TiVFeCo (F-43m) by MACE-MPA-0 (machine-learned potential) (remark: without LO-TO splitting) -> ω<sub>max</sub>(Γ) 258 cm⁻¹
CaMg<sub>5</sub>As<sub>4</sub> (P-3m1) by HSE06 -> computed electronic band gap 1.7 eV
Mn<sub>2</sub>RuGaN (P4/mmm) by r²SCAN -> formation enthalpy -0.3 eV/atom
Au7Ni2 (P-31m) by HSE06 (remark: doubtful: the average over energy may be far from the value at the Fermi level itself, and can even change the other way) -> D(E) averaged from about 0.2 eV below to about 0.2 eV above E<sub>F</sub> 0.380 states/eV per atom
PtPdNiSi3 (Pm) by r²SCAN -> lattice parameter along the a axis 4.895 Å, unit-cell parameter b 3.300 Å, unit-cell edge length c 9.966 Å, ρ 9.168 g/cm^3, average nearest-neighbor distance 2.384 Å, lattice angle β of the conventional cell 90.05 deg
CS<sub>14</sub> (R-3m), at 1.5 GPa by HSE06+D3 -> lattice parameter along the a axis 10.54 Å, unit-cell edge length c 11.21 Å, ρ 2.128 g/cm^3, average nearest-neighbor distance 1.934 Å, shortest C nearest-neighbour distance 1.541 Å, longest C–X distance (X = first-shell neighbor) 1.541 Å; vs expt.: CS14 (rhombohedral, R-3m) at ambient pressure: a = 10.668, c = 11.551 Å (single crystal, X-ray diffraction)
LiSmPd<sub>2</sub>P<sub>2</sub> (P-3m1), +2.4% uniaxial strain along [1-100] by CHGNet 0.3.0 (machine-learned potential) -> strain energy per atom 1.809 meV/atom, axial stress under uniaxial loading (tensile positive) 1.461 GPa
Co<sub>3</sub>Ga (Pm-3m), -2% biaxial strain in the (001) plane by r²SCAN -> D(E) averaged from about 0.2 eV below to about 0.2 eV above E<sub>F</sub> 1.086 states/eV per atom, mean Fermi speed 2.322 10⁵ m/s, spin polarisation in the vicinity of the Fermi level -68.01 %, largest single-site spin moment (m<sub>max</sub>) 1.749 μB
TaIr (Pm-3m) by r²SCAN -> ρ 18.97 g/cm^3, average nearest-neighbor distance 2.768 Å, lattice parameter along the a axis 3.196 Å, Ir-site bond length averaged over the 8 nearest neighbours 2.768 Å
Na<sub>2</sub>CdGeS<sub>4</sub> (Pmn2<sub>1</sub>) by HSE06 -> threshold energy for strong absorption (10 per micrometer) 4.296 eV, optical reflectance for 589 nm light 12.78 %, 589 nm refractive index 2.113, 193 nm refractive index 2.478, Im(ñ) at 193 nm 0.915
N (Immm) by HSE06+D3 -> computed electronic band gap 9.6 eV; vs expt.: N2 (Pa-3): optical gap = 8.5 eV (film, 6 K, VUV absorption)
CaBiS2Br (C2/m) by MACE-MPA-0 (machine-learned potential) -> compression modulus 29 GPa
MgAl<sub>2</sub>B<sub>6</sub> (P6/mmm) by SG4 -> lowest optical phonon frequency at Γ (imaginary shown as negative) 256.3 cm⁻¹
GeBi<sub>6</sub>Te<sub>10</sub> (R-3m) by PET-MAD-S 1.6+D3(BJ) (machine-learned potential) -> formation enthalpy -0.3 eV/atom; vs expt.: formation enthalpy = -312.8 kJ/mol (powder, 298 K, EMF of concentration cells)
Nb3CrC3 (R3m), -0.75% biaxial strain in the (0001) plane by r²SCAN -> mean atomic volume 11 Å³ per atom
BeCo2Si (P4/mmm) by PET-OMat-S (machine-learned potential) -> arithmetic mean of the Voigt and Reuss shear moduli 111.4 GPa, VRH Young's modulus 285.2 GPa, c<sub>11</sub> 311.9 GPa, c<sub>12</sub> 190.2 GPa, c<sub>13</sub> 146.3 GPa, c<sub>33</sub> 355.4 GPa
Pt<sub>3</sub>Mn<sub>4</sub> (R3) by HSE06 (remark: not the ground state) -> mean atomic volume 16 Å³ per atom
C<sub>5</sub>H<sub>8</sub>NO<sub>3</sub>PS (P2<sub>1</sub>/c), at 3 GPa by MACE-MPA-0+D3(BJ) (machine-learned potential) (remark: doubtful: it relaxed to a cell whose proportions differ from the given one's by over 8%) -> mean atomic volume 9 Å³ per atom; vs expt.: C5H8NO3PS (P21/c) at ambient pressure: volume = 10.47 Å³/atom (180 K, diffraction)
C<sub>4</sub>H<sub>5</sub>Br<sub>3</sub>O<sub>3</sub> (P-1), at 6 GPa by PET-MAD-S 1.6+D3(BJ) (machine-learned potential) -> mean atomic volume 11 Å³ per atom
ordered Ga<sub>0.5</sub>Al<sub>0.5</sub>P (C2/m) by PBEsol (remark: doubtful) -> CBM effective mass 0.24 m_0
Mg<sub>4</sub>SiGeO<sub>8</sub> (F-43m), +1.5% biaxial strain in the (001) plane by PET-OMAD-S (machine-learned potential) -> mean atomic volume 10 Å³ per atom
YNiGeSi (Cmcm) by r2SCAN-L -> computed electronic band gap 0.0 eV
Rb<sub>2</sub>PtC<sub>6</sub>N<sub>6</sub> (P-31m), on the lattice of K2PtC6N6 by r²SCAN -> CBM effective mass 5.36 m_0
Au<sub>2</sub>HfS<sub>2</sub>Se (C2/m) by HSE06 -> computed lowest direct band-gap energy E<sub>dir</sub> 1.177 eV
FeCo<sub>2</sub>Ga<sub>3</sub> (P4/mmm) by vdW-DF2 (remark: doubtful: the cell isn't fully relaxed) -> mean atomic volume 13 Å³ per atom
wurtzite AlSb by PBEsol (remark: doubtful) -> orientationally averaged electronic relative permittivity ε<sub>r</sub>,∞ 11.71, orientationally averaged refractive index in the long-wavelength limit 3.421; vs expt.: AlSb (F-43m): electronic permittivity = 10.24 (300 K), refractive index = 3.18
ordered MnGe<sub>0.5</sub>Sn<sub>0.5</sub> (P4/mmm) by LDA (remark: not the ground state; doubtful: it relaxed to a cell whose proportions differ from the given one's by over 8%; without LO-TO splitting) -> ω<sub>max</sub>(Γ) 236 cm⁻¹
Mo<sub>2</sub>RhCo (P4/mmm) by PBEsol -> formation enthalpy -0.1 eV/atom
Ba4RuAu (C2/m) by MACE-MPA-0 (machine-learned potential) -> arithmetic mean of the Voigt and Reuss shear moduli 5.89 GPa, VRH Young's modulus 15.26 GPa, ν (Hill average) 0.296, longitudinal acoustic velocity (polycrystalline average) 1.993 km/s, transverse elastic wave velocity in the polycrystal 1.073 km/s, Debye temperature Θ<sub>D</sub> from the average sound velocity 99.65 K
ordered Ba<sub>0.25</sub>Ca<sub>0.75</sub>O<sub>3</sub> (C2) by mBJ -> computed electronic band gap 5.1 eV
Pb<sub>3</sub>CdSnTe<sub>5</sub> (R3m), +1.6% biaxial strain in the (0001) plane by TPSSh -> computed lowest direct band-gap energy E<sub>dir</sub> 1.013 eV
TiPtS3Se (Pm) by rev-vdW-DF2 -> mean atomic volume 20 Å³ per atom